| Crystal | Space group | Case | Functional | Atomic volume [Å^3/atom] | lab value |
|---|---|---|---|---|---|
| MnAs₂ | I2₁2₁2₁ | - | r2SCAN | 22 | - |
| PdGe₂O₆ | P3̄1m | - | r2SCAN | 10 | - |
| BaSrTiSnO₆ | F4̄3m | - | PBE0 | 13 | - |
| LiCoPd₂ | P6̄m2 | - | r2SCAN | 14 | - |
| SnGeTe₂ | P2/m | - | r2SCAN | 33 | - |
| La₂ZnO₂ | I4/mmm | - | r2SCAN | 22 | - |
| HfGeSi | Cmcm | - | r2SCAN+rVV10 | 17 | - |
| HfTaP₂ | Imm2 | - | r2SCAN | 17 | - |
| Bi2Sb | Pmma | - | r2SCAN+rVV10 | 34 | - |
| CuHgZnAlSe4 | I-4 | - | HSE06 | 24 | - |
| Ag3Ir7S12 | P-31m | no spin | HSE06 | 19 | - |
| AgCl | P63/mmc | - | r2SCAN | 22 | AgCl (Fm-3m): volume 21.33 Å³/atom (diffraction) |
| HfW₂O₈ | P3̄1c | - | r2SCAN+rVV10 | 15 | - |
| AgGa2Ge2As5 | C2 | - | r2SCAN | 23 | - |
| Ti₅NbC₆ | C2/m | - | r2SCAN | 10 | - |
| Ta₆InSn | Pm3̄ | - | r2SCAN | 19 | - |
| Ca₃ThGe₄ | Pmm2 | - | r2SCAN | 25 | - |
| LuHfPt2Sn2 | I-42d | - | r2SCAN | 22 | - |
| Rb₃LiF₄ | R3̄c | - | r2SCAN+rVV10 | 19 | - |
| AuAlTe2 | I-42d | - | HSE06+D3 | 29 | - |
| Ca3InO2 | P63/mmc | - | r2SCAN | 19 | - |
| KScSi | P4/nmm | - | r2SCAN | 30 | - |
| VTc₃ | Fm3̄m | - | r2SCAN | 14 | - |
| Cu₂Pd₃O₈ | Cmmm | - | r2SCAN+U | 11 | - |
| NiPtO3 | R-3 | - | r2SCAN | 10 | - |
| Cu₁₂Al₄Ge₃SiS₂₀ | P1 | - | r2SCAN | 18 | - |
| NbGe | Pnma | - | PBEsol | 16 | - |
| TaC | R3̄m | - | r2SCAN | 11 | TaC (Fm-3m): volume 11.04 Å³/atom (diffraction) |
| RbScTiV₂O₈ | Cm | - | r2SCAN+U | 12 | - |
| BaZn(O₂)₂ | F222 | - | HSE06 | 14 | - |
| Sc3O4 | I-43m | - | r2SCAN | 13 | - |
| IrAgPb₂ | Fm3̄m | - | r2SCAN | 21 | - |